First-principles data

indium metal (I4/mmm) / GGA-PBEsol / atomic volume: 25.6 A^3/atom; vs observed: volume = 26.14 Å³/atom (diffraction)
ordered Al0.25Sc0.5In0.25N (I4/mmm) / GGA-PBEsol / calculated minimum vertical band gap: 0.823 eV
moly disulfide, two-dimensional crystal, in-plane εxx = εyy = +0.8% / r²SCAN / strain energy: 1.784 meV/atom / mean in-plane stress (σxx + σyy)/2 (negative in compression): 1.377 N/m
RuFe2Pd (P4/mmm), under 4 GPa / MACE-MPA-0 (machine-learned potential) / atomic volume: 13.4 A^3/atom
ordered GaP0.5As0.5 (P-4m2), in the unit cell of Al2PAs / GGA-PBEsol / ⟨dNN⟩: 2.406 angstrom / average Ga-site bond length (4 nearest neighbors): 2.414 angstrom
Ta5NbC6 (P-6), under 1.5 GPa / GGA-PBE / atomic volume: 12.2 A^3/atom
ZrHf7Si8 (Cmmm) / GGA-PBEsol / atomic volume: 17.0 A^3/atom
Cu4O2SeS (P2), -2.25% equibiaxial strain in (001) / GGA-PBEsol (remark: doubtful) / largest S–ligand distance in the first coordination shell: 2.275 angstrom / ε⊥ (normal to the (001) plane): 1.929 %
ordered VTa0.5Nb0.5O4 (Imm2), NM calculation / RPBE (remark: doubtful: it includes the strain energy of another functional's geometry) / relative energy vs. FM start: 457.2 meV per V atom
Sn4Pb9Si3 (P3m1) / LDA (remark: doubtful: it includes the strain energy of another functional's geometry) / ΔEf: 0.33 eV atom⁻¹
GaTaO4 (Cmc21), at 5 GPa / GGA-PBEsol / mass density: 7.265 g/cm³ / ⟨dNN⟩: 1.889 angstrom / average Ga-site bond length (7 nearest neighbors): 2.238 angstrom
PbGe5 (C2/m) / GGA-PBEsol / average DOS within approximately ±0.4 eV of the Fermi level: 0.207 states/eV per atom
Y2O3 (P-421c) / GGA-PBEsol / atomic volume: 17.5 A^3/atom; vs observed: Y2O3 (Ia-3): volume = 14.91 Å³/atom (diffraction)
InAl2Sb2As (P3m1) / PBEsol+D3(BJ) (remark: doubtful: the gap is so narrow that the bands may be inverted) / hole conductivity effective mass (directional harmonic mean): 0.086 m_0
ordered Ga0.5Al0.5N (Pm), +1.5% biaxial (100) strain at constant perpendicular cell length / PET-OMat-S+D3(BJ) (machine-learned potential) / strain energy: 7.229 meV/atom / average in-plane stress (tensile positive): 8.407 GPa
WSSe, two-dimensional crystal, in-plane εxx = εyy = -2% / GGA-PBEsol (remark: without LO-TO splitting) / highest Γ-point phonon frequency: 427 cm^-1
chalcopyrite zinc tin diarsenide, under 6 GPa / PET-OMat-S (machine-learned potential) / atomic volume: 24.0 A^3/atom; vs observed: ZnSnAs2 (I-42d) at ambient pressure: volume = 25.04 Å³/atom (diffraction)
ZrMoN2 (R-3m) / GGA-PBEsol / atomic volume: 10.7 A^3/atom
ZrNbCN (P4mm) / GGA-PBE / average DOS within approximately ±0.4 eV of the Fermi level: 0.382 states/eV per atom
K4Cu3NiF12 (Im-3m) / PBE+U / length of lattice vector a: 8.163 angstrom
NiOCl, sheet, on the lattice of CrOCl / GGA-PBEsol (remark: doubtful) / largest on-site spin moment: 0.219 μB
CeBiSe2Cl2 (P4mm) / PBE+D3(BJ) / atomic volume: 24.4 A^3/atom
TiVC2 (R-3m) / GGA-PBEsol / average DOS within approximately ±0.2 eV of the Fermi level: 0.414 states/eV per atom / ⟨vF⟩: 4.122 10⁵ m/s
SnGe6C (P3m1), uniaxially strained by +3% along [0001] / GGA-PBEsol / average DOS within approximately ±0.2 eV of the Fermi level: 0.080 states/eV per atom / strain energy: 9.532 meV/atom / uniaxial stress σ (positive in tension): 4.697 GPa
zinc-blende ZnS (F-43m), +1.2% shear strain between [001] and [110] / GGA-PBEsol / strain energy: 0.415 meV/atom / σ_shear: 0.582 GPa
Fe2CoNi (Pmma) / GGA-PBEsol / largest on-site spin moment: 2.471 μB
SnWO5 (Pm), +0.5% equibiaxial strain in (001) / PBE0@PBE / calculated electronic band gap: 2.76 eV
HgS (P63mc), +2.25% biaxial strain in the (0001) plane, other dimensions held / B3PW91 / calculated electronic band gap: 0.00 eV; vs observed: unstrained HgS (P3121): band gap = 2.0 eV (red form)
CdI2-type rhodium ditelluride, -2.4% equibiaxial strain in (0001) / r2SCAN+rVV10 / average DOS within approximately ±0.2 eV of the Fermi level: 0.480 states/eV per atom / ⟨vF⟩: 6.670 10⁵ m/s / strain energy: 12.96 meV/atom / average in-plane stress (tensile positive): -3.638 GPa
LaYRu4Sb4 (C2/m) / GGA-PBEsol (remark: doubtful: it includes the strain energy of another functional's geometry) / ΔEf: -0.44 eV atom⁻¹
Ti4Pt3RuSi8 (Pm) / optB88-vdW (remark: doubtful: it includes the strain energy of another functional's geometry) / ΔEf: -0.43 eV atom⁻¹
AgAuCd2Bi2 (R3m), +1% biaxial strain in the (0001) plane / r²SCAN / calculated electronic band gap: 0.00 eV